| formula | symmetry | functional | volume [Å³ per atom] | lab value |
|---|---|---|---|---|
| trigonal SrGeTeS₆ | P312, trigonal | SevenNet-0 (machine-learned potential) | 25.9 | - |
| MnP-type ZrTe | Pnma | PET-OMat-S (machine-learned potential) | 24.7 | volume 24.20 Å³/atom (293 K, diffraction) |
| orthorhombic Pt₃Li₃ZnGe | Pmm2, orthorhombic | PET-OMat-S (machine-learned potential) | 14.4 | - |
| orthorhombic GeSiO₄ | C222₁, orthorhombic | SevenNet-0 (machine-learned potential) | 15.4 | - |
| tetragonal Pb₃STe₂ | I4/mmm, tetragonal | PBEsol | 31.0 | - |
| rock-salt InP | Fm-3m | PBE | 21.3 | InP (F-43m): volume 25.27 Å³/atom (diffraction) |
| alpha-quartz SiO₂ | - | rigid-ion Morse (force field) | 12.7 | volume 12.56 Å³/atom (diffraction) |
| orthorhombic Ta₂O₅ | Cmmm, orthorhombic | PBEsol | 13.8 | Ta2O5 (Pmmm): volume 12.73 Å³/atom (diffraction) |
| monoclinic SnSi₃O₈ | C2, monoclinic | rigid-ion Morse (force field) | 14.8 | - |
| cubic BaFeO₃ | Pm3̄m, cubic | PBEsol | 11.9 | BaFeO3 (R3m): volume 13.08 Å³/atom (293 K, diffraction) |
| spinel MgRh₂O₄ | - | LDA | 10.8 | volume 11.08 Å³/atom (diffraction) |
| orthorhombic InGa₂N₃ | Cmc2₁, orthorhombic | PBE | 13.1 | - |
| rhombohedral CdCoC₂O₆ | R3̄, rhombohedral | r2SCAN | 10.4 | - |
| monoclinic SrPbBr₂I₂ | C2/m, monoclinic | PET-OMAD-S+D3(BJ) (machine-learned potential) | 37.3 | - |
| monoclinic Bi₄PO₄Cl | C2/m, monoclinic | MACE-MPA-0 (machine-learned potential) | 20.2 | - |
| InGa2AlO6 | Cm | PBEsol | 11.2 | - |